delta-erbium(III) sulfide (P21/m), on the r2SCAN structure by DD-RSH-CAM (remark: 4f levels left out) → calculated least direct gap 2.67 eV [lab value: band gap = 2.58 eV (monoclinic, single crystal)]
monoclinic potassium hexafluoroyttrate by rev-vdW-DF2 → volume 18.6 Å³ per atom
hexagonal pentatitanium trisilicide by revPBE+D3 → lattice constant a 7.319 Å, lattice constant c 4.991 Å [lab value: a = 7.47 Å (hP16)]
1T-zirconium diselenide (P-3m1) by HSEsol (remark: without LO-TO splitting) → top optical phonon 262 cm⁻¹
CsTmCdTe3 (Cmcm) by DFT (PBE) → volume 38.6 Å³ per atom [lab value: volume = 36.54 Å³/atom (293 K, diffraction)]
silver tungstate (Pnn2) by r2SCAN meta-GGA (remark: the highest of several in any direction) → LO phonon at Γ 895 cm⁻¹
cesium silver indium chloride double perovskite by r²SCAN0 → volume 28.9 Å³ per atom [lab value: volume = 28.68 Å³/atom (213 K, diffraction)]
β-lithium aluminide by DFT (PBE) → lattice constant a 6.356 Å [lab value: a = 6.37 Å (δ, cubic)]
Hf2SnC MAX phase (P63/mmc) by vdW-DF3-opt2 → bulk modulus 147 GPa [lab value: bulk modulus = 169 GPa (211 MAX phase, hexagonal, powder, 300 K, high-pressure energy-dispersive XRD in DAC)]
lanthanum zirconate (Fd-3m) by HSE06+D3 → energy of formation -3.71 eV per atom [lab value: formation enthalpy = -4102 kJ/mol (powder, 298 K, high-temperature oxide melt drop solution calorimetry)]
Ba5Nb4O15 (P-3m1) by r²SCAN+D3 → lattice constant a 5.793 Å, lattice constant c 11.768 Å [lab value: a = 5.79, c = 11.75 Å (Ba5Ta4O15 type)]
boron nitride (F-43m) by HSE06 hybrid DFT → static permittivity 6.7 [lab value: static permittivity = 7 (cubic)]
hexagonal close-packed thulium by revPBE → elastic constant C33 86.6 GPa, elastic constant C44 28.4 GPa, elastic constant C66 28.4 GPa [lab value: C33 = 81.5 GPa (ultrasonic velocities at room temperature), C44 = 28.2 GPa (ultrasonic velocities at room temperature)]
KSb (P21/c) by r²SCAN+D4 → energy of formation -0.55 eV per atom [lab value: formation enthalpy = -82.42 kJ/mol (298.15 K, National Bureau of Standards selected value)]
rock-salt RbH (Fm-3m) by vdW-DF3-opt2 → energy of formation -0.25 eV per atom [lab value: formation enthalpy = -54.34 kJ/mol]
tetraberyllium boride (P4/nmm) by revPBE+D3 → lattice constant a 3.258 Å, lattice constant c 6.808 Å [lab value: a = 3.365, c = 7.05 Å (tetragonal)]